At the r²SCAN level, hexagonal Pd₂Si shows a volume of 14.1 Å³/atom. In the lab, it shows a volume of 13.94 Å³/atom (diffraction). According to SevenNet-l3i5 (machine-learned potential), BiNbO₄ [C2/c, No. 15] has a shear modulus (Hill average) of 31.44 GPa, a Young's modulus (Hill average) of 85.46 GPa, a Poisson's ratio (Hill average) of 0.359, a longitudinal speed of sound in a polycrystal of 4.402 km/s, a transverse speed of sound in a polycrystal of 2.065 km/s and an elastic Debye temperature of 289.0 K. At the GGA-PBEsol level, CaCu₄In [F4̄3m, No. 216] (biaxial ε_∥ = +2%, (110) plane) shows a volume of 15.6 Å³/atom. At the GGA-PBEsol level, Cr₄AuGeC₂ [P6̄m2, No. 187] shows a lowest optical phonon at the zone centre (negative if imaginary) of 62.14 cm⁻¹. According to r²SCAN, Zr₂Ta₂NbCo [C2/m, No. 12] has a lattice constant a of 8.931 Å, a lattice constant b of 5.579 Å, a lattice constant c of 5.272 Å, a density of 10.35 g/cm³, a mean distance to the nearest neighbour of 2.774 Å and a β of the conventional cell of 121.7 °. According to OFR2, MnRu2Sb [Fm-3m] has a volume of 14.7 Å³/atom. According to SevenNet-0 (machine-learned potential), Ca₃SnO₅ [I4/mcm, No. 140] has a formation energy of -2.34 eV/atom. According to rev-vdW-DF2, Hf₂ZrSnS₈ [P1, No. 1] (chemically ordered, P1) has a hole mass (harmonic mean over directions) of 0.695 m_e and an energy relative to the C2/m order of 1.287 meV/atom. According to HSE06@PBE, β-quartz SiO₂ has a calculated band gap of 7.53 eV. Experiment gives SiO2 (phase not stated) a band gap of 9.0 eV (300 K). At the r2SCANh level, AuFeIBr₃ [P1, No. 1] shows a largest spin moment on one atom of 3.858 μB. According to AM05, a 2D sheet of AgSb₂BiSe₆ (remark: doubtful) has an electron affinity of 4.95 eV. At the PET-OMat-S (machine-learned potential) level, Ni2SnSb [P-6m2] shows a bulk modulus of 113 GPa. At the LDA level, BaAg₂GeSSe₃ [Cm, No. 8] shows a density of states within about 0.2 eV of the Fermi level of 0.015 states/eV per atom. According to PET-OMAD-S+D3(BJ) (machine-learned potential), Cd₆S₂SeTe₃ [Cm, No. 8] (biaxial ε_∥ = -1%, (001) plane) has an energy relative to the unstrained cell of 0.922 meV/atom and a mean in-plane stress, positive in tension of -0.513 GPa. At the MS1 level, RbFeI₃ [P6₃/mmc, No. 194] (magnetic configuration: parallel) shows a largest spin moment on one atom of 3.466 μB. According to LDA, VMnIrAu [Pmmm, No. 47] (remark: doubtful) has a lowest optical phonon at the zone centre (negative if imaginary) of 82.86 cm⁻¹.